First-principles data

Calculations on fluorite-type PtSn2 (Fm-3m) (+1.5% biaxial strain in the (111) plane) with DFT-HSE06 yield a volume of 22.9 Å³/atom. As measured, unstrained PtSn2 (Fm-3m) has a volume of 22.25 Å³/atom (diffraction).
Calculations on Zr3Fe2Cu (P4/mmm) with MACE-MPA-0 (machine-learned potential) yield a min. optical phonon freq. at Γ (imag. as negative) of 54.12 cm-1.
Calculations on Sc2AsTe (R-3m) (+3% uniaxial strain along [11-20]) with DFT-HSE06 yield a volume of 23.0 Å³/atom.
With DFT-r2SCAN, we obtain for Al4PAsBiSb (Pm) a formation energy of -0.33 eV/atom.
With HSE03, we obtain for Cu4As6N12O (I-43m) (on the lattice of Cu4P6N12O) a calculated energy gap of 0.00 eV.
With WC, we obtain for TlPbI2Br (Pmmm) (at 1 GPa) a calculated energy gap of 0.74 eV.
With DFT-r2SCAN, we obtain for Sr2TaNO3 (Immm) (-1.5% biaxial strain in the (001) plane) a volume of 14.4 Å³/atom.
Calculations on Ta2Co6B (Fm-3m) (no spin) with DFT-PBEsol yield a volume of 11.0 Å³/atom.
Calculations on SrCo3 (R-3m) with DFT-r2SCAN yield a formation energy of 0.11 eV/atom.
Calculations on Nb2Mo3 (R-3m) with DFT-PBEsol yield a mean density of states in a window of roughly ±0.2 eV centred on EF of 0.565 states/eV per atom.
Calculations on Cs4WO5 (I4) with DFT-r2SCAN yield a calculated min. direct gap of 3.556 eV.
Calculations on CuClI (P-1) (P-1 order with 62% unlike pairs) with DFT (LDA) (remark: doubtful: it includes the strain energy of another functional's geometry) yield a ΔE relative to the P-1 ordered structure (54% unlike pairs) of 29.69 meV per atom.